Computed values

Sn5S9Se in Cm, sheet, 2 layers; LDA (remark: doubtful); electron effective mass 0.36 m_0
Mo in Im-3m, (110) surface, 11.1 Å film; r²SCAN; surface energy σ 3.0 J m⁻² [observed: Mo (bcc, Im-3m): mean surface energy 2.2 J/m²]
litharge-type SnO; LDA; mean atomic volume 17 A^3/atom [observed: volume 18.13 Å³/atom (296 K, diffraction)]
NbFeSb half-Heusler, (1 1 0) facet, 4.2 Å thick; r²SCAN (remark: doubtful); surface energy σ 2.0 J m⁻²
Zr2PdZn in P4/mmm, (1 1 0) facet, 9.5 Å thick; PBEsol; ⟨d_NN⟩ 2.806 Å; slab thickness d between the centres of the outermost atoms 7.716 Å; shortest interatomic contact 2.764 Å
MgZnO2 in Cm, (0 1 0) facet, 6.6 Å thick; optB88-vdW; electron affinity χ 3.5 eV
Cu2Al3 in P-3m1, neutral Cu interstitial (Cu(i)), 45-atom simulation cell, Al-rich chemical potentials; r2SCAN+D3(BJ) (remark: doubtful); formation energy E_f 0.3 eV
NiAs-type RhTe, neutral N interstitial (N(i)), 32-atom simulation cell, Rh-rich chemical potentials; PET-MAD-S 1.6 (machine-learned potential); formation energy E_f 2.6 eV